Computed values

Q: What does WC give for SrMgAlSi3 [P3m1]?
A: The density of states within about 0.4 eV of the Fermi level is 0.376 states/eV per atom.

Task: estimate the DFT-r2SCAN result for trigonal ordered Ba₀.₅Ca₀.₅ZnGe [P3̄m1].
Answer: density of states within about 0.4 eV of the Fermi level 0.200 states/eV per atom

Task: estimate the DFT-HSE06 result for monoclinic Ta₃WN₄ [C2].
Answer: density of states within about 0.4 eV of the Fermi level 0.281 states/eV per atom and energy of mixing from WN and TaN in the I41md structure 13.24 meV/atom

Task: estimate the DFT-PBEsol result for Mn at the Co position (MnCo) in tetragonal ScCoAl₅ [P4/mmm] (site fraction 1/4).
Answer: density of states within about 0.4 eV of the Fermi level 0.398 states/eV per atom

Task: estimate the vdW-DF3-opt1 result for monoclinic AlB₂NSb₂ [Cm] (remark: doubtful: the average over energy may be far from the value at the Fermi level itself, and can even change the other way).
Answer: density of states within about 0.4 eV of the Fermi level 0.090 states/eV per atom

Q: What does rev-vdW-DF2 give for Hg substituting for Au in Ti3Ni2Au3 [P-62m] (1 in 9)?
A: The density of states within about 0.4 eV of the Fermi level is 0.934 states/eV per atom.

Q: What does BEEF-vdW give for Na substituting for Sr (next to 3 Au and 4 Cu) in Sr2AuCu [P21/m] (1 in 16)?
A: The density of states within about 0.4 eV of the Fermi level is 0.513 states/eV per atom.

Q: What does rev-vdW-DF2 give for TiPtTe4 [P-3m1]?
A: The density of states within about 0.4 eV of the Fermi level is 0.541 states/eV per atom.

Q: What does DFT-HSE06 give for LaAuGa2Al4 [P4/mmm]?
A: The density of states within about 0.4 eV of the Fermi level is 0.205 states/eV per atom.

Q: What does rMS-RPBEl give for Zr5Al [P-62m]?
A: The density of states within about 0.4 eV of the Fermi level is 0.935 states/eV per atom.

Task: estimate the DFT-HSE06 result for tetragonal InSn₂Sb₃ [I4/mmm] (remark: doubtful).
Answer: density of states within about 0.4 eV of the Fermi level 0.446 states/eV per atom

Q: What does DFT-PBEsol give for a substitutional vanadium atom in Ru (2.78% V-doped)?
A: The density of states within about 0.4 eV of the Fermi level is 0.809 states/eV per atom.

Task: estimate the DFT (LDA) result for neutral antisite Ge on the Ga sublattice (GeGa) (5-fold site) in orthorhombic Ba₂Zn₄Ga₃Ge [C222] (30-atom supercell).
Answer: density of states within about 0.4 eV of the Fermi level 0.406 states/eV per atom

Task: estimate the optPBE-vdW result for trigonal LuAuIn [P31m].
Answer: density of states within about 0.4 eV of the Fermi level 0.345 states/eV per atom

Task: estimate the DFT-HSE06 result for Bi substituting for Te (site 1 of 3) in a sheet of V2Te3 (5.56% Bi).
Answer: density of states within about 0.4 eV of the Fermi level 0.266 states/eV per atom

Task: estimate the vdW-DF-cx result for a neutral Ba vacancy (VBa) in tetragonal BaAu₂GaSi [P4/nmm] (30-atom supercell).
Answer: density of states within about 0.4 eV of the Fermi level 0.502 states/eV per atom

Task: estimate the TM result for a neutral In interstitial in HfZr6In [P4/mmm] (32-atom cell).
Answer: density of states within about 0.4 eV of the Fermi level 1.157 states/eV per atom

Q: What does r²SCAN+SOC give for hexagonal NbCu₂ [P6₃/mmc]?
A: The density of states within about 0.4 eV of the Fermi level is 1.052 states/eV per atom.

Task: estimate the DFT-HSE06 result for Ta2W2Ru [I4/mmm].
Answer: density of states within about 0.4 eV of the Fermi level 0.522 states/eV per atom

Q: What does PBEsol+SOC give for rhombohedral TbC₃O₆H₃ [R3m]?
A: The density of states within about 0.4 eV of the Fermi level is 0.413 states/eV per atom, the largest spin moment on one atom is 5.772 μB and the largest orbital moment on one atom, in size is 1.614 μB.
Measurements on it find an ordered moment of 8.86 μB (for Tb, 1.5 K, neutron powder diffraction in a 3 T field).

Q: What does DFT (LDA) give for a neutral C vacancy (site 2 of 2) in Si2CGe [Pmc21] (32-atom cell)?
A: The density of states within about 0.4 eV of the Fermi level is 0.167 states/eV per atom.

Task: estimate the DFT-r2SCAN result for Mn at the Ta position (Mn_Ta) in rhombohedral Ta₂V₃Ni [R3̄m] (site fraction 1/8).
Answer: density of states within about 0.4 eV of the Fermi level 1.008 states/eV per atom, spin polarisation near the Fermi level -0.79 %, net spin moment of the cell 3.132 μB and largest spin moment on one atom 3.530 μB

Task: estimate the HSE06+D3(BJ) result for monoclinic Ni₂CuS₆ [C2/m].
Answer: density of states within about 0.4 eV of the Fermi level 0.214 states/eV per atom

Q: What does r²SCAN+D3(BJ)-ATM+SOC give for neutral antisite Ca on the Pt sublattice (CaPt) (site 3 of 4) in tetragonal Ca₂HfPt₇P₃ [I4̄m2] (26-atom supercell)?
A: The density of states within about 0.4 eV of the Fermi level is 0.343 states/eV per atom.